First-principles data

We ran vdW-DF-C09 on cubic perovskite SrFeO3 in Pm-3m and found that its density of states within about 0.2 eV of the Fermi level is 0.221 states/eV per atom, its spin polarisation near the Fermi level is -29.44 % and its largest spin moment on one atom is 2.810 μB. Measurements on SrFeO3 (Pm-3m) find an ordered moment of 2.7 μB (cubic perovskite, for Fe, 77 K, stoichiometric, helical order).
We ran DFT (LDA) on pyrargyrite Ag3SbS3 and found that its computed smallest direct gap is 0.928 eV.
When CdO in F-43m is calculated with SCAN, the computed band gap is 0.00 eV. Experiment gives CdO (Fm-3m) an optical gap of 2.5 eV.
We ran DFT (r2SCAN) on TaVO5 in Pnma (-3.6% biaxial strain in the (001) plane) and found that its mean electron mass is 0.75 m_e.
When MnRuAs in P-62m is calculated with DFT-PBE, the net moment is 1.31 μB/atom. In the lab, it shows a saturation moment per atom of 1.3 μB (Fe2P type).
When YSc6AlN8 in Pmm2 (+4.5% shear strain between [001] and [100]) is calculated with MACE-MPA-0 (machine-learned potential), the energy relative to the unstrained cell is 8.622 meV/atom and the shear stress is 5.345 GPa.
When Ir3Ni2Si10 in I4/mmm is calculated with AM05, the computed band gap is 0.00 eV.
When YGaAlN3 in P3m1 is calculated with DFT-PBE, the density is 5.730 g/cm³, the mean distance to the nearest neighbour is 2.182 Å, the lattice constant a is 3.164 Å, the lattice constant c is 7.607 Å and the mean distance from the Ga site to its 6 nearest neighbours is 2.195 Å.
We ran rigid-ion Morse (force field) on Sr2ZrTiO6 in P4/mmm and found that its shear modulus (Hill average) is 97.39 GPa, its Young's modulus (Hill average) is 246.2 GPa, its elastic constant C11 is 309.0 GPa, its elastic constant C12 is 117.4 GPa, its elastic constant C13 is 94.98 GPa and its elastic constant C33 is 333.8 GPa.
We ran PET-OMat-S (machine-learned potential) on CdCu3SnSiO8 in R3m (-3% biaxial strain in the (0001) plane, other dimensions held) and found that its energy relative to the unstrained cell is 20.90 meV/atom and its mean in-plane stress, positive in tension is -10.25 GPa.
We ran DFT (r2SCAN) on PtCu3 in Pm-3m and found that its density of states within about 0.2 eV of the Fermi level is 0.393 states/eV per atom and its mean Fermi velocity is 5.824 10⁵ m/s.
We ran DFT-PBEsol on rutile-type SiO2 (-2.4% uniaxial strain along [110]) and found that its lattice constant a is 4.141 Å, its lattice constant c is 2.702 Å, its density is 4.308 g/cm³, its mean distance to the nearest neighbour is 1.767 Å, its shortest distance from Si to its first shell of neighbours is 1.761 Å and its longest distance from Si to its first shell of neighbours is 1.806 Å. In experiments on unstrained SiO2 (stishovite, P42/mnm), a = 4.18 Å (296 K, X-ray diffraction) and the density is 4.28 g/cm³ (298 K, crystallographic).
We ran DFT-PBE on a 2D form of GeS (-1.5% uniaxial strain along a shortest lattice vector) (remark: doubtful) and found that its lattice constant b is 4.615 Å.
We ran DFT (LDA) on Si2CGe in P3m1 (at 4 GPa) and found that its computed band gap is 0.00 eV.
When KAg2BN2 in I4/mmm is calculated with DFT (LDA), the shear modulus (Hill average) is 8.65 GPa, the Young's modulus (Hill average) is 25.19 GPa, the elastic constant C11 is 104.1 GPa, the elastic constant C12 is 83.76 GPa, the elastic constant C13 is 88.08 GPa and the elastic constant C33 is 149.8 GPa.
We ran SevenNet-l3i5 (machine-learned potential) on KLaZr2O6 in Fm-3m and found that its energy relative to the Pmma structure is 129.0 meV/atom.
We ran SevenNet-0 (machine-learned potential) on MnSe in R-3m (-2% biaxial strain in the (11-20) plane) and found that its highest zone-centre vibration of the computed cell is 195.1 cm⁻¹, its energy relative to the unstrained cell is 6.828 meV/atom and its mean in-plane stress, positive in tension is -2.775 GPa.
We ran MACE-MPA-0 (machine-learned potential) on Cd6Se5Te in Cm (+0.75% biaxial strain in the (010) plane) and found that its energy relative to the unstrained cell is 0.640 meV/atom and its mean in-plane stress, positive in tension is 0.438 GPa.
We ran PBE+D3(BJ) on MgCdPI in P3m1 (+1% biaxial strain in the (0001) plane, other dimensions held) and found that its mean distance to the nearest neighbour is 2.570 Å, its shortest distance from P to its first shell of neighbours is 2.410 Å and its longest distance from P to its first shell of neighbours is 2.535 Å.
We ran EAM (force field) on PdPt5 in P-6m2 (remark: without LO-TO splitting) and found that its top optical phonon is 170 cm-1.
We ran PBE+D3(BJ) on TaPtS4 in P2/m and found that its volume is 19.1 Å³/atom.
We ran DFT-PBE on α-Ga2O3 in R-3c (+1.5% uniaxial strain along [1-100]) and found that its mean electron mass is 0.23 m_e. When Ga2O3 (alpha (corundum, rhombohedral), R-3c) is measured, the electron mass is 0.297 m_e (film, in the basal plane, infrared ellipsometry).
When Al3P2As in Imm2 is calculated with DFT-PBEsol, the energy of formation is -0.53 eV/atom.
When YSc2AlN4 in P2/m is calculated with r2SCAN0, the computed smallest direct gap is 2.377 eV.
When TaTi3Si4 in Pmmm (-3% uniaxial strain along [001]) is calculated with DFT-PBEsol, the longest distance from Si to its first shell of neighbours is 2.882 Å and the mean transverse strain is 1.397 %.
We ran DFT-PBE on WMoGe2Si2 in P4/mmm (remark: doubtful: it includes the strain energy of another functional's geometry) and found that its energy of formation is -0.20 eV/atom.
When Ni4GeSi3 in Pm (+0.5% uniaxial strain along [100]) is calculated with DFT-PBE, the density of states within about 0.2 eV of the Fermi level is 0.303 states/eV per atom, the energy relative to the unstrained cell is 0.155 meV/atom and the uniaxial stress, positive in tension is 0.929 GPa.
We ran PBEsol+D3 on Na2SiO3 in Cmc21 (-2.4% biaxial strain in the (010) plane) and found that its mean electron mass is 0.46 m_e.
We ran DFT (r2SCAN) on AlNbO4 in P-4m2 (remark: doubtful) and found that its hole mass (harmonic mean over directions) is 1.071 m_e.
When ScNbGa2Sb2 in Amm2 is calculated with DFT-PBEsol, the lattice constant a is 3.931 Å, the lattice constant b is 3.941 Å, the lattice constant c is 15.01 Å, the density is 7.440 g/cm³, the mean distance to the nearest neighbour is 2.803 Å and the shortest distance from Nb to its first shell of neighbours is 2.881 Å.
When Ga4Se3S in P3m1 is calculated with GW (G0W0@PBE), the computed band gap is 1.85 eV.
We ran DFT (r2SCAN) on Cs2SnBrClI4 in I4mm (-1.5% biaxial strain in the (001) plane) and found that its strain normal to the (001) plane is 1.422 %.